Computed values

Task: estimate the DFT-PBEsol result for Sr4PbSe5 [#87].
Answer: ε∞ (isotropic average) 6.874, direction-averaged n(0) 2.622 and birefringence n∥ − n⊥ relative to the optic axis 0.271

Q: What does DFT-PBEsol give for BaSr3O4 [#221]?
A: The ε∞ (isotropic average) is 3.985, the direction-averaged n(0) is 1.996 and the birefringence n∥ − n⊥ relative to the optic axis is 0.000.

Task: estimate the DFT-PBEsol result for CaS3 [P-421m].
Answer: ε∞ (isotropic average) 8.315 and direction-averaged n(0) 2.884

Q: What does DFT-PBEsol give for Ca2MgTeS2 [#15]?
A: The ε∞ (isotropic average) is 6.054 and the direction-averaged n(0) is 2.461.

Task: estimate the DFT-PBEsol result for InGa6P7 [#44] (+2.4% biaxial strain parallel to (001), zero out-of-plane strain) (remark: doubtful).
Answer: ε∞ (isotropic average) 11.31 and direction-averaged n(0) 3.363

Q: What does DFT-PBEsol give for Mg4HgSTe4 [R3m] (remark: doubtful)?
A: The ε∞ (isotropic average) is 6.922 and the direction-averaged n(0) is 2.631.

Q: What does DFT (r2SCAN) give for K4Ca4Bi3As [#107]?
A: The ε∞ (isotropic average) is 5.947 and the direction-averaged n(0) is 2.439.

Task: estimate the DFT-PBEsol result for MgSnO3 [Imma].
Answer: ε∞ (isotropic average) 4.247 and direction-averaged n(0) 2.061

Task: estimate the DFT-PBEsol result for CdZn3S2Se2 [#35] (remark: doubtful).
Answer: ε∞ (isotropic average) 6.873 and direction-averaged n(0) 2.622

Task: estimate the DFT (r2SCAN) result for CsLi2Sb [#59] (remark: doubtful).
Answer: ε∞ (isotropic average) 5.673 and direction-averaged n(0) 2.382

Task: estimate the DFT (LDA) result for Ba2CdSe2F2 [#115].
Answer: ε∞ (isotropic average) 5.105, direction-averaged n(0) 2.259, birefringence n∥ − n⊥ relative to the optic axis -0.248 and minimum optical phonon frequency ω_min at the Γ point (imaginary modes negative) 62.56 cm-1

Task: estimate the DFT (LDA) result for RbClF2 [#166] (in the CsClF2 lattice).
Answer: ε∞ (isotropic average) 1.939, direction-averaged n(0) 1.392 and birefringence n∥ − n⊥ relative to the optic axis 0.207

Q: What does DFT (r2SCAN) give for Ba2Al3InO8 [P3]?
A: The ε∞ (isotropic average) is 3.022, the direction-averaged n(0) is 1.738 and the birefringence n∥ − n⊥ relative to the optic axis is -0.021.

Task: estimate the DFT-PBEsol result for InGa2P2As [#119] (remark: doubtful).
Answer: ε∞ (isotropic average) 12.34, lattice thermal conductivity (κxx + κyy + κzz)/3 at 300 K 31.68 W/m-K, lattice thermal conductivity perpendicular to the c axis at 300 K 34.27 W/m-K, direction-averaged lattice contribution to the thermal conductivity at 300 K with every element isotopically pure 32.21 W/m-K and direction-averaged n(0) 3.513

Task: estimate the DFT-PBEsol result for Cs3RbAu2Sb2 [Pm] (remark: doubtful).
Answer: ε∞ (isotropic average) 7.520 and direction-averaged n(0) 2.742

Task: estimate the DFT-PBEsol result for Li2Zn2AsP [#8] (+2.4% strain applied along the [100] axis) (remark: doubtful).
Answer: ε∞ (isotropic average) 12.75 and direction-averaged n(0) 3.571

Task: estimate the DFT-PBEsol result for Al3GaGeO8 [#8].
Answer: ε∞ (isotropic average) 3.424 and direction-averaged n(0) 1.851

Task: estimate the DFT-PBEsol result for PbCd3Se2Te2 [#8].
Answer: ε∞ (isotropic average) 9.630 and direction-averaged n(0) 3.103

Q: What does DFT (r2SCAN) give for Cs4BeBi2 [#166] (remark: doubtful)?
A: The ε∞ (isotropic average) is 4.895 and the direction-averaged n(0) is 2.212.

Q: What does DFT (r2SCAN) give for CaTlInBrCl3 [Cm]?
A: The ε∞ (isotropic average) is 3.487 and the direction-averaged n(0) is 1.867.

Task: estimate the DFT-PBEsol result for barium aluminum tantalate [#123] (remark: doubtful).
Answer: ε∞ (isotropic average) 4.985 and direction-averaged n(0) 2.233

Q: What does DFT-PBEsol give for Ba2CdH6 [#164] (in the Ba2MgH6 lattice) (remark: doubtful)?
A: The ε∞ (isotropic average) is 6.277 and the direction-averaged n(0) is 2.506.

Task: estimate the DFT-PBEsol result for Pb2Zn2S3Te [#156] (remark: doubtful).
Answer: ε∞ (isotropic average) 8.864 and direction-averaged n(0) 2.977

Q: What does r2SCAN+D3(BJ)-ATM give for BeLiVO4 [#82] (+0.75% isotropic strain within the (100) plane)?
A: The ε∞ (isotropic average) is 3.335 and the direction-averaged n(0) is 1.826.

Q: What does DFT-PBEsol give for Ba2BiI [#166] (remark: doubtful)?
A: The ε∞ (isotropic average) is 7.956 and the direction-averaged n(0) is 2.821.

As measured, unstrained SiC (2H, P63mc) has a refractive index of 2.6686 (at 500 nm). As measured, unstrained SiC (P63mc) has an electronic permittivity of 6.51 (in the basal plane, long-wavelength limit of Cauchy fit to measured indices).
Task: estimate the DFT (LDA) result for wurtzite silicon carbide (+2.4% biaxial strain parallel to (11-20), zero out-of-plane strain).
Answer: ε∞ (isotropic average) 7.210 and direction-averaged n(0) 2.685

Q: What does DFT (r2SCAN) give for CdAlSbS [#160] (remark: doubtful)?
A: The ε∞ (isotropic average) is 7.647, the lattice thermal conductivity (κxx + κyy + κzz)/3 at 300 K is 9.518 W/m-K, the lattice thermal conductivity perpendicular to the c axis at 300 K is 10.21 W/m-K, the phonon thermal conductivity along the c-axis at 300 K is 8.129 W/m-K, the direction-averaged lattice contribution to the thermal conductivity at 300 K with every element isotopically pure is 9.718 W/m-K and the direction-averaged n(0) is 2.765.

Task: estimate the DFT-PBEsol result for CsKSb2STe2Se [#1].
Answer: ε∞ (isotropic average) 7.387 and direction-averaged n(0) 2.718

Task: estimate the AM05 result for Sc2TaNbO8 [#3].
Answer: ε∞ (isotropic average) 5.323 and direction-averaged n(0) 2.307

Q: What does r2SCAN+D3(BJ) give for RbScGeBr3Cl3 [#1]?
A: The ε∞ (isotropic average) is 3.373 and the direction-averaged n(0) is 1.836.

Task: estimate the SOGGA result for LiTlCl2 [Cmcm] (+1.5% biaxial strain in the (010) plane).
Answer: ε∞ (isotropic average) 3.654 and direction-averaged n(0) 1.912

Task: estimate the DFT-PBEsol result for ZrTi2Ni3Si3 [#156] (remark: doubtful).
Answer: ε∞ (isotropic average) 21.07 and direction-averaged n(0) 4.590